Computed values

compound & space group & system & method & remark & result & experimental value \\
\hline
cubic SrTiO3 & Pm-3m & +2% uniaxial strain along [110], other dimensions held & HSEsol & - & calculated band-gap energy 3.16 eV & unstrained SrTiO3 (cubic perovskite, Pm-3m): band gap = 3.25 eV \\
In3Cu5O4 & Cm & at 6 GPa & r2SCAN & - & longest Cu–X distance (X = first-shell neighbor) 1.869 Å; volume change -6.731 % & - \\
FePS$_3$ & C2/m & +1.2% isotropic strain within the (001) plane & rev-vdW-DF2 & not the ground state & cell volume per atom 19.1 Å³/atom & unstrained FePS3 (C2/m): volume = 19.73 Å³/atom (diffraction) \\
Tl$_2$CdGeTe$_4$ & I$\bar{4}$2m & - & PET-MAD-S 1.6 (machine-learned potential) & - & min. optical phonon freq. at Γ (imag. as negative) 21.41 cm^-1 & - \\
Hf$_2$Zr$_2$NbN$_5$ & I4/mmm & under an applied pressure of 2.5 GPa & rSCAN & - & calculated band-gap energy 0.00 eV & - \\
B$_2$NAs & P3m1 & in the unit cell of B$_2$NP & PBE & doubtful & electronic DOS in a window of about ±0.2 eV centered on the Fermi energy 0.068 states/eV per atom & - \\
LaScFe4 & F-43m & - & PW91 & - & net magnetization 1.23 Bohr magnetons per atom & - \\
VFePt3Ni3 & P-4m2 & - & RPBE & - & calculated band-gap energy 0.00 eV & - \\
SrPt$_2$ & Fd$\bar{3}$m & - & PBE & - & electronic DOS in a window of about ±0.2 eV centered on the Fermi energy 0.681 states/eV per atom & - \\
PbS & - & sheet & PBE+SOC & - & CBM depth below vacuum 3.15 eV & - \\
InAlN2 & Cm & -1.5% uniaxial strain along [100] & HSE06+D3(BJ) & - & calculated direct band gap 2.481 eV & Al0.5In0.5N (alloy, wurtzite, P63mc): optical gap = 2.56 eV (film, sputtered on sapphire, degenerate n-type 10^20-10^21 cm-3, Burstein-Moss shifted) \\
Hf$_2$WTaO$_8$ & Cmmm & - & PET-OMat-S (machine-learned potential) & - & min. optical phonon freq. at Γ (imag. as negative) 80.39 cm^-1 & - \\
Lu$_2$Si$_2$O$_7$ & Fd$\bar{3}$m & uniaxial strain ∥ [110]: +0.5% & PBEsol & - & energy difference ΔE with respect to the unstrained lattice 0.237 meV per atom; applied uniaxial stress (σ > 0 for tension) 1.807 GPa & - \\
Ta$_5$Nb$_5$Si$_6$ & I$\bar{4}$ & +2.4% isotropic strain within the (001) plane & PBE & - & electronic DOS in a window of about ±0.4 eV centered on the Fermi energy 0.421 states/eV per atom; energy difference ΔE with respect to the unstrained lattice 21.74 meV per atom; average in-plane stress (σ$_{xx}$ + σ$_{yy}$)/2 (tensile > 0) 8.861 GPa & - \\
NiCo3Si8 & Cmmm & - & PBEsol & - & cell volume per atom 12.6 Å³/atom & - \\
SrMnCoAs2 & I-4m2 & - & PBEsol & - & electronic DOS in a window of about ±0.2 eV centered on the Fermi energy 0.774 states/eV per atom; degree of spin polarisation around E$_F$ -37.79 %; maximum local spin moment 1.612 Bohr magnetons & - \\